Simulation summary

PET-OMat-S (machine-learned potential) predicts that the (11-20) surface of ScAuGa [P63mc] (8.9 Å film) has a surface formation energy of 1.35 J m⁻².
PBE0@PBE predicts that a sheet of 4H-PbI2 [P63mc] (3 layers) has an electron affinity χ of 3.33 eV.
PBE predicts that the (11-20) facet of Ga2O3 [No. 148] (film 7.6 angstroms in thickness) has a surface formation energy of 0.95 J m⁻².
MACE-MPA-0 (machine-learned potential) predicts that the (010) facet of ordered Hf0.5Ti0.5O2 [No. 11] (film 3.6 angstroms in thickness) (remark: doubtful: the cells may differ in a second way, such as a distortion that only some of them made, so their differences needn't come from the stated change) has a surface formation energy of 0.42 J m⁻².
PBE predicts that the (0001) facet of Cu2Mn [No. 164] (film 6.2 angstroms in thickness) (remark: doubtful) has an electronic DOS in a window of about ±0.2 eV centered on the Fermi energy of 1.578 states/eV per atom.
PBE predicts that the (111) surface of Al [Fm-3m] (16.2 Å film) has an E_vac − EF of 3.81 eV. When the (111) surface of Al (Fm-3m) is measured, the work function is 4.32 eV ((111) face, recommended value from a review of measurements).
rev-vdW-DF2 predicts that HfSeTe [No. 156] has a density of states at the Fermi level of 0.235 states/eV per atom and an average vF of 3.723 10⁵ m/s.
PBE predicts that the (010) surface of TiMoP2 [Imm2] (5.0 Å film) has an E_vac − EF of 4.42 eV.
r²SCAN predicts that a neutral hafnium monovacancy (next to 5 N and 1 O) in Hf5N5O2 [No. 12] (36-atom supercell, referenced to the pure elements) has a defect formation enthalpy ΔHf of 6.17 eV.
PBE predicts that karrooite (MgO5Ti2) [No. 63] has an average volume per atom of 11.7 A^3/atom. As measured, it has a volume of 11.37 Å³/atom (diffraction).
PBEsol gives yavapaiite-type BaMoO8P2 an average volume per atom of 14.2 A^3/atom. Experiment gives BaMoO8P2 (C2/m) a volume of 14.06 Å³/atom (diffraction).
PBEsol gives Li2NbTi [No. 123] (remark: doubtful: the cell and its end members may not have kept one structure) a mixing energy relative to NbLi and TiLi in the Pm-3m structure of -16.25 meV/atom.
rev-vdW-DF2 gives WTiMoS6 [P3m1] an E_form of -1.10 eV per atom.
HSE06 predicts that a neutral Si-on-Sn antisite (next to 1 Ge and 3 Si) in SnGeSi [P3m1] (36-atom cell) (remark: doubtful: the step to a band edge, which was taken from another method's bands, may not hold here) has a calculated energy gap between occupied and unoccupied states of 0.000 eV.
PBEsol gives AlInN10Sc8 [No. 83] a mh* (harmonic average over directions) of 0.405 m_0 and a mixing energy relative to Sc4InN5 and Sc4AlN5 in the I4/m structure of 9.700 meV/atom.
LDA predicts that a neutral Li interstitial in YScSi2O7 [C2] (33-atom cell) (remark: doubtful: the moment doesn't fit the electron count, so bands are partly filled on this k-mesh) has a M_tot per cell of 0.626 μ_B and a max. atomic spin moment ms of 0.162 μ_B.
PBE predicts that the (110) facet of Br6CsRbSn [No. 216] (film 11.8 angstroms in thickness) has an ionisation energy of 6.60 eV.
PBE0@PBE gives a 2D slab of OSn [No. 31] (number of layers: 2) an electron affinity χ of 2.58 eV. When OSn (P4/nmm) is measured, the electron affinity is 3.8 eV (printed film about 4 nm thick, UPS).
PBE gives a (110) film of NaBi (about 7 Å thick ({100} on the underlying cubic axes)) a calculated bandgap energy of 0.00 eV.
r²SCAN gives the (100) facet of ordered Zr0.5Ti0.5Si [No. 31] (film 5.5 angstroms in thickness) an E_vac − EF of 3.88 eV.
PBE gives the (10-10) surface of delafossite LaCuO2 [R-3m] (7.8 Å film) a surface formation energy of 1.48 J m⁻².
PBE predicts that Ge3SSeTe [No. 8] has an average volume per atom of 24.8 A^3/atom.
r²SCAN predicts that the (001) facet of α-H2Mg (film 18.0 angstroms in thickness) has a surface formation energy of 0.81 J m⁻².
PET-MAD-S 1.6 (machine-learned potential) gives fluorine substituting for carbon (site 2 of 2) in CW2 [No. 162] (1/9 substitution) a substitution energy E_sub of 1.62 eV.